Task: estimate the r²SCAN result for BaInAu$_2$Zn intermetallic (I$\bar{4}$m2).
Answer: V/N 24.7 Å3/atom

Q: What does SevenNet-0+D3(BJ) (machine-learned potential) give for orthorhombic LaTaO$_4$?
A: The V/N is 13.7 Å3/atom.
In the lab, it shows a volume of 13.72 Å³/atom (diffraction).

Q: What does HSE06 give for indium aluminum gallium arsenide (In$_2$AlGa$_3$As$_6$) (P1) (at the lattice parameters of In$_2$AlGa$_3$P$_6$)?
A: The theoretical minimum direct band gap is 1.935 eV.

Task: estimate the r2SCAN-L result for Co2NiGa (F-43m).
Answer: V/N 11.4 Å3/atom

Q: What does PBEsol give for Rh$_3$Cu$_2$In intermetallic (P4/mmm)?
A: The Drude plasma frequency for light polarized along c is 4.705 eV, the bulk resistivity × MFP, directional mean is 9.111 10⁻¹⁶ Ω m², the bulk resistivity × MFP, basal plane is 8.677 10⁻¹⁶ Ω m², the ρ$_0$ × λ (∥ c) is 10.12 10⁻¹⁶ Ω m² and the VRH Poisson's ratio is 0.350.

Q: What does HSE06+D3 give for GaClBrI (P2$_1$/m)?
A: The mean Ga-site bond distance (CN = 3) is 2.276 Å.

Task: estimate the r²SCAN result for VRuFe$_4$ intermetallic (F$\bar{4}$3m) (remark: doubtful).
Answer: lowest optical-branch frequency at the BZ center (negative for an imaginary mode) 101.9 cm-1

Task: estimate the vdW-DF3-opt1 result for 2H-WS2 (P63/mmc) (+1% biaxial strain in the (0001) plane).
Answer: V/N 18.1 Å3/atom
In experiments on unstrained WS2 (P63/mmc), the volume is 17.68 Å³/atom (diffraction).

Q: What does AM05 give for Zn$_2$Sc$_2$Zr intermetallic (I4/mmm) (at the lattice parameters of Mg$_2$Sc$_2$Zr)?
A: The electronic density of states near the Fermi level (within about 0.2 eV) is 1.024 states/eV per atom.

Task: estimate the PBE0 result for ZrSSe (P6$_3$mc).
Answer: theoretical minimum direct band gap 2.713 eV

Task: estimate the PBEsol+DMFT result for gadolinium cobalt silicide (GdCoSi) (P4/nmm).
Answer: maximum long-time d-shell magnetic moment in the paramagnetic phase 0.229 Bohr magnetons, highest instantaneous on-site magnetic moment of the d electrons 1.397 Bohr magnetons and mass enhancement m*/m 1.251

Task: estimate the r2SCAN+D3(BJ)+SOC result for hafnium vanadium selenide (HfVSe$_4$) (P2/m).
Answer: magnetization M 0.19 μ_B/atom

Q: What does rVV10 give for H$_3$BOF$_4$ (P$\bar{1}$) (at a pressure of 1.5 GPa) (remark: without LO-TO splitting)?
A: The top zone-centre optical mode is 3142 cm-1.

Q: What does r²SCAN give for Au$_2$InAlS$_2$Se$_2$ (P1)?
A: The lowest optical-branch frequency at the BZ center (negative for an imaginary mode) is 46.11 cm-1.

Q: What does OFR2 give for Cd$_3$STe$_2$ (C2) (at the lattice parameters of Hg$_3$STe$_2$)?
A: The electronic density of states near the Fermi level (within about 0.2 eV) is 0.041 states/eV per atom.

Q: What does PBE0 give for HfAuIn intermetallic (F$\bar{4}$3m) ((001) in-plane biaxial strain of -1%)?
A: The theoretical energy gap is 1.21 eV.